Crystal, Symmetry, System, Method, Result, measured
trigonal Sn3Si3CGe5, "P3m1, No. 156", "substitutional phosphorus impurity at the germanium site (P_Ge) (site 3 of 5), substituted fraction x = 1/15", PBEsol, lattice parameter a 3.985 Å; lattice parameter c 19.71 Å; average bond length at the dopant site (4 nearest neighbors) 2.431 Å; change in cell volume per atom -0.420 %, -
tetragonal Al2CuNi, "P4/mmm, No. 123", -, PBEsol, lattice parameter a 2.891 Å; lattice parameter c 5.876 Å; ρ_calc 5.958 g cm⁻³; mean nearest-neighbour distance 2.499 Å; minimum interatomic distance 2.481 Å, -
Cu2O, Pn-3m, "F substituting for O, 12.5% F", PBE, lattice parameter a 4.353 Å; average bond length at the dopant site (4 nearest neighbors) 2.044 Å; change in cell volume per atom 3.191 %, -
L21 InCu2La, -, -, PBEsol, lattice parameter a 6.775 Å; ρ_calc 8.134 g cm⁻³; mean nearest-neighbour distance 2.934 Å; minimum interatomic distance 2.934 Å, a = 6.845 Å (diffraction)